Calculated properties

| Crystal | Symmetry | Method | Result | measured |
|---|---|---|---|---|
| Zr7TiV16O56 | R-3 | r²SCAN | shear modulus μ 32 GPa; elastic modulus (E) 68 GPa | - |
| CaGePt | Pnma, #62 | r²SCAN | shear modulus μ 40 GPa; elastic modulus (E) 105 GPa | - |
| B2Gd3N4 | Immm, #71 | r²SCAN | shear modulus μ 102 GPa; elastic modulus (E) 254 GPa | - |
| AgMgSb | F-43m, #216 | r²SCAN | shear modulus μ 21 GPa; elastic modulus (E) 57 GPa | AgMgSb (I-4c2): Young's modulus = 55 GPa (polycrystal, nanostructure, indentation) |
| NaSe5Sn4 | I4/m, #87 | r2SCAN+rVV10 | shear modulus μ 24 GPa; elastic modulus (E) 62 GPa | - |
| O5Si2Sr | Cmce, #64 | r²SCAN | shear modulus μ 83 GPa | - |
| N8ScZr6 | Fm-3m, #225 | r²SCAN | shear modulus μ 170 GPa; elastic modulus (E) 412 GPa | - |
| Ga2Li3Ni4 | P-3m1, #164 | r²SCAN | shear modulus μ 62 GPa; elastic modulus (E) 156 GPa | - |
| S | P3221, #154 | r2SCAN+rVV10 | shear modulus μ 11 GPa; elastic modulus (E) 28 GPa | S (Fddd): Young's modulus = 19.5 GPa; S (orthorhombic, Fddd): shear modulus = 5.3 GPa (single crystal, 298 K, isotropic aggregate value) |
| CrB-type SiZr | - | r²SCAN | shear modulus μ 98 GPa; elastic modulus (E) 242 GPa | - |
| Se5Tb4 | I4/m, #87 | r2SCAN+rVV10 | shear modulus μ 42 GPa; elastic modulus (E) 106 GPa | - |
| BiSb3Te3 | R-3m, #166 | r2SCAN+D4 | shear modulus μ 19 GPa; elastic modulus (E) 48 GPa | - |